{"compound": "Au", "space_group": "Cmcm", "experiment": "Au (Fm-3m): volume = 16.88 Å³/atom (293 K, diffraction)", "method": "PET-OMAD-S (machine-learned potential)", "remark": "doubtful", "average volume per atom [Å³/atom]": 17.0}
{"compound": "indium gallium arsenide InGa2As3", "space_group": "R3, No. 146", "method": "MACE-MPA-0 (machine-learned potential)", "formation energy per atom [eV atom⁻¹]": -0.30}